DFT results

With DFT-HSE06, we obtain for tetragonal SiS2 (space group I-42d) (+0.75% uniaxial strain along [110]) a computed band gap of 4.2 eV.
Calculations on Rh$_3$Ru (space group No. 65) with TPSS yield a computed band gap of 0.0 eV.
With HISS, we obtain for AgHg$_2$InSe$_4$ (space group No. 121) (-3% (001) biaxial strain, out-of-plane dimension fixed) a computed band gap of 0.9 eV.
Calculations on Al$_2$AsInP$_2$ (space group No. 156) (+4.5% (10-10) biaxial strain, out-of-plane dimension fixed) with DFT-r2SCAN yield a computed band gap of 0.9 eV.
With DFT-HSE06, we obtain for CdCuInS$_3$ (space group No. 8) a computed band gap of 1.1 eV.
With OFR2, we obtain for Au$_2$CoRu (space group No. 119) a computed band gap of 0.0 eV.
With optPBE-vdW, we obtain for NbRhSb (space group No. 216) a computed band gap of 0.0 eV.
Calculations on IrGaS (space group Pmn21) with WC yield a computed band gap of 0.7 eV.
Calculations on RbNbSe3 (space group Cmc21) (+2% biaxial strain in the (001) plane, other dimensions held) with DFT-HSE06 yield a computed band gap of 0.6 eV.
Calculations on Al$_2$GaN$_3$ (space group No. 44) with revM06 yield a computed band gap of 6.3 eV. Experimentally, Al2GaN3 (alloy, P63mc) has a band gap of 4.87 eV (film, optical transmittance and reflectance).
With r2SCAN+rVV10, we obtain for Cu$_2$Ta (space group No. 69) a computed band gap of 0.0 eV.
Calculations on InS$_3$Sn (space group No. 162) with optPBE-vdW yield a computed band gap of 0.2 eV.
Calculations on At$_3$CaNa (space group No. 194) with DD-r2SCANH yield a computed band gap of 3.6 eV.
With optB88-vdW, we obtain for BAl4As4Sb (space group Imm2) a computed band gap of 0.5 eV.
Calculations on Ge$_2$TaW$_2$Zr (space group No. 99) (in the ZrTaV$_2$Ge$_2$ lattice) with DFT-HSE06 yield a computed band gap of 0.0 eV.
Calculations on BaInLiSb$_2$ (space group No. 119) with ωB97X (remark: doubtful: the run may have ended in a false, metastable or unconverged electronic or spin state) yield a computed band gap of 3.7 eV.
With DFT (LDA), we obtain for K2PtS2 (space group Immm) a computed band gap of 1.1 eV.
With DFT-HSE06, we obtain for Ru$_2$TaTi (space group No. 225) a computed band gap of 0.0 eV.
With GW (G₀W₀@r2SCAN), we obtain for Ca3NBi (space group P63/mmc) a computed band gap of 1.0 eV.
With r2SCAN+D3(BJ)-ATM, we obtain for MgTe$_2$Zn (space group No. 26) (-1.2% (100) biaxial strain) a computed band gap of 2.1 eV.
Calculations on Pt$_2$RbSe$_3$ (space group No. 166) (in the CsPt$_2$Se$_3$ lattice) with DFT-PBEsol yield a computed band gap of 1.1 eV.
With sX-LDA, we obtain for InAl3P3Sb (space group P3m1) a computed band gap of 0.8 eV.
With PBE0-1/3+SOC, we obtain for Pb$_4$SnTe$_5$ (space group No. 12) (remark: doubtful: differences from other cells or methods may come from unequal k-meshes, smearings or other settings) a computed band gap of 0.7 eV. Experimentally, Pb0.8Sn0.2Te (alloy, Fm-3m) has a band gap of 0.21 eV (300 K, p-type, near-surface region, from extrapolation of capacitance curve, electrolyte capacitance-voltage).
Calculations on O$_4$PbZn$_2$ (space group No. 227) (in the Ni$_2$PbO$_4$ lattice) with DFT-HSE06 yield a computed band gap of 1.2 eV.
Calculations on IrLaZn (space group No. 187) (uniaxial [1-100] strain of +1.6%) with HSEsol yield a computed band gap of 0.0 eV.
Calculations on CuO (space group No. 131) (in the AgO lattice) with DFT-r2SCAN yield a computed band gap of 0.0 eV.
With DFT-HSE06, we obtain for C$_4$CuGaN$_4$ (space group No. 215) a computed band gap of 4.7 eV.
Calculations on AlC$_2$Nb$_4$Sn (space group No. 187) with DFT (LDA) yield a computed band gap of 0.0 eV.
Calculations on AgBr$_3$Na$_2$ (space group No. 139) with AM05 yield a computed band gap of 1.8 eV.
With DFT-PBEsol, we obtain for AgRu$_7$ (space group No. 123) a computed band gap of 0.0 eV.
With DFT-PBEsol, we obtain for HgSSi (space group No. 31) a computed band gap of 0.0 eV.
With DFT-HSE06, we obtain for AlCuHg$_2$Se$_4$ (space group No. 82) a computed band gap of 0.9 eV.